DFT results

- ScSbS3 [P21/m, No. 11]: HSE06+D3 theoretical energy band gap 1.15 eV
- V3Se4S2 [P-6m2]: r²SCAN+rVV10 (remark: the magnetic order is undecided) highest magnetic moment on any atom 1.01 μ_B, spontaneous magnetization 0.00 T, abs((N_↑ − N_↓)/(N_↑ + N_↓)) at EF 0.00 %, E(lowest non-FM order) − E(FM) -2 meV per magnetic atom
- palladinite (PdO): HSE06 cell volume per atom 12.4 Å³ per atom; vs measured: volume 12.23 Å³/atom (diffraction)
- NaRh2NbO6 [C2/m]: r²SCAN magnetic moment per atom 0.00 μ_B/atom
- ZrGe7 [Cmcm, No. 63]: PET-MAD, harmonic, on a structure that the potential relaxed and DFT didn't lowest Γ-point optical phonon frequency from a machine-learned potential (negative if imaginary) -27 1/cm, MLIP highest zone-center phonon frequency without the non-analytical correction 306 1/cm, lowest vibrational wavenumber among modes that double the unit cell (machine-learned force field, negative when imaginary) -24 1/cm, largest imaginary phonon frequency from a machine-learning potential (given as negative, 0 if none) -27 1/cm, MLIP maximum phonon frequency 306 1/cm
- BiSe2 [C2/m, No. 12]: AMSET (on r²SCAN's bands) μe in the photovoltaic cell 165.3 cm2/V·s, μh in the photovoltaic cell 94.4 cm2/V·s
- Ti4In3B2 [Pm, No. 6]: r²SCAN ΔHf -0.51 eV/atom
- Ba3Bi2Se6 [R-3m, No. 166], treated as non-magnetic: r²SCAN theoretical energy band gap 0.79 eV
- NiIn3O6 [R-3, No. 148]: r²SCAN+U (remark: the magnetic order is undecided) highest magnetic moment on any atom 1.70 μ_B, spontaneous magnetization 0.10 T, E(lowest non-FM order) − E(FM) 1 meV per magnetic atom
- Ni2ZrO5 [P1, No. 1]: r²SCAN+U magnetic moment per atom 0.25 μ_B/atom
- Sr2MoOS3 [P4/mmm, No. 123]: r²SCAN cell volume per atom 21.0 Å³ per atom
- NiPd4Se [Cmmm, No. 65]: PBEsol crystal density 10.35 g/cc, energy above the convex hull of competing phases 88 meV/atom, density of states at the Fermi energy 1.15 per eV per atom
- Pb2Ta2O7 [Ima2, No. 46], (101) slab: r²SCAN specific surface energy 0.87 J m-2
- Nb3Mn [Immm, No. 71]: PBEsol+DMFT at 600 K with a fixed double counting minimum of the magnetic-ion character at the VBM and at the CBM (DMFT, 0 if gapless or if the gap is set by a wide band) 0.00 %
- V4SiO6 [Pnma]: r²SCAN+U bulk modulus B 181 GPa
- HfCo3 [R-3m], (01-12) surface: r²SCAN vacuum work function 4.16 eV
- Rb2CoO3 [Cmce, No. 64]: HSE06 theoretical energy band gap 3.10 eV
- V2FeIr [Pmmm]: r²SCAN (remark: the magnetic order is undecided) magnetic moment per atom 0.76 μ_B/atom
- SrGdMnCrO6 [P21, No. 4]: r²SCAN+U ΔHf -2.85 eV/atom
- cubic La2O3 [Ia-3], no spin: r²SCAN cell volume per atom 18.4 Å³ per atom; vs measured: La2O3 (Ia-3): volume 18.62 Å³/atom (diffraction)
- MgBO2F [Pbca, No. 61], gap: G0W0, wavelength: 150, thickness: 500: G0W0 from r²SCAN theoretical G0W0 band gap used for the scissor correction of the spectrum 10.78 eV
- La2Pu3 [I4/mmm, No. 139]: r²SCAN+rVV10 cell volume per atom 27.6 Å³ per atom
- CaYCuO3 [P21/c, No. 14]: r²SCAN cell volume per atom 14.9 Å³ per atom
- RhNbO4 [P-421m, No. 113]: HSEsol magnetic moment per atom 0.00 μ_B/atom
- Co3RhSi2 [P-3m1]: r²SCAN ΔHf -0.39 eV/atom
- InWO3 [P21/c, No. 14]: r²SCAN magnetic moment per atom 0.00 μ_B/atom
- ZrTi2Se6 [P-31m, No. 162]: r²SCAN+rVV10 ΔHf -1.38 eV/atom
- Ba3La2Sb4 [P212121, No. 19]: r²SCAN magnetic moment per atom 0.00 μ_B/atom
- K4PbO3(O2) [P-1]: r²SCAN ΔHf -1.25 eV/atom
- SrCoAs2O7 [P21/c]: r²SCAN+U (remark: not an altermagnet, but too close in energy to one to be ranked) current spin polarization along the optimal direction 0.00 %, maximum altermagnetic spin splitting 0.00 eV, mean altermagnetic band splitting 0.000 eV
- Si(SeO3)2 [P63mc, No. 186]: r²SCAN cell volume per atom 13.4 Å³ per atom
- SrCoO2F [P-1, No. 2]: r²SCAN+U ΔHf -2.52 eV/atom